Calculated properties

| compound | space group | system | experiment | functional | remark | result |
|---|---|---|---|---|---|---|
| BiNbO4 | P-1 | Ru substituting for Nb (site 1 of 2), 1 in 4 | undoped BiNbO4 (P-1): band gap 3.36 eV (powder, diffuse reflectance) | BEEF-vdW | doubtful | computed largest energy gap near the Fermi level 0.766 eV |
| MgCd₂S₃ | P3m1, #156 | - | - | TASK | - | computed largest energy gap near the Fermi level 3.055 eV; computed electronic gap between occupied and empty levels 3.055 eV |
| In₃GaAl₄N₈ | P3m1, #156 | - | - | r2SCAN meta-GGA | - | computed largest energy gap near the Fermi level 0.649 eV; computed electronic gap between occupied and empty levels 0.649 eV |
| TaV₃O₁₀ | P4̄m2, #115 | - | - | GW (G0W0 from HSE06) | - | computed largest energy gap near the Fermi level 3.241 eV; computed electronic gap between occupied and empty levels 3.241 eV |
| CdZn₅O₆ | Pm, #6 | - | - | r2SCAN meta-GGA | - | computed largest energy gap near the Fermi level 0.794 eV; computed electronic gap between occupied and empty levels 0.794 eV |
| In₂GaSe₃ | C2/m, #12 | neutral vacant In site (VIn) (next to 1 In and 3 Se), calculated in a cell of 36 atoms | - | rVV10 | - | computed largest energy gap near the Fermi level 0.481 eV; computed electronic gap between occupied and empty levels 0.170 eV |
| rhombohedral Ba₂BiTaO₆ | - | neutral vacant O site (VO), calculated in a cell of 40 atoms | Ba2BiTaO6 (R-3): band gap 3.2 eV (film, 40 nm, optical absorption) | HSE06 hybrid DFT | - | computed largest energy gap near the Fermi level 2.285 eV; computed electronic gap between occupied and empty levels 2.285 eV |
| SrHOI | C2/m, #12 | I-site Br (BrI), doped with 12.5% bromine | - | vdW-DF-cx | - | computed largest energy gap near the Fermi level 4.018 eV; computed electronic gap between occupied and empty levels 4.018 eV |
| LiZrRhSn | F4̄3m, #216 | - | - | HSEsol | - | computed largest energy gap near the Fermi level 1.775 eV; computed electronic gap between occupied and empty levels 1.775 eV |
| Ge8S3Se4Te | Cm | neutral Ge vacancy (site 2 of 8), 48-atom cell | - | r2SCAN meta-GGA | - | computed largest energy gap near the Fermi level 0.369 eV; computed electronic gap between occupied and empty levels 0.000 eV |
| FrAu3Se2 | P-3m1 | - | - | r²SCAN+SOC | - | computed largest energy gap near the Fermi level 2.203 eV; computed electronic gap between occupied and empty levels 2.203 eV |
| InGa₃P₃As | Amm2, #38 | - | - | revPBE0 | - | computed largest energy gap near the Fermi level 2.459 eV; computed electronic gap between occupied and empty levels 2.459 eV |
| SnSi3O8 | C2 | - | - | r2SCAN meta-GGA | - | computed largest energy gap near the Fermi level 4.247 eV; computed electronic gap between occupied and empty levels 4.247 eV |
| K₃ReC₄N₄O₂ | P1̄, #2 | neutral vacant O site (VO), calculated in a cell of 28 atoms | - | r2SCAN meta-GGA | doubtful | computed largest energy gap near the Fermi level 1.104 eV |
| red lead (Pb₃O₄) | Pbam, #55 | O-site Be (BeO) (3-fold site), 1 out of 16 | undoped Pb3O4 (red lead, P42/mbc): band gap 2.25 eV | DSH | - | computed largest energy gap near the Fermi level 0.956 eV; computed electronic gap between occupied and empty levels 0.956 eV |
| MgZnSi2P4 | I-4 | In substituting for Zn, 1 in 5 | - | r2SCAN meta-GGA | - | computed largest energy gap near the Fermi level 1.567 eV; computed electronic gap between occupied and empty levels 0.000 eV |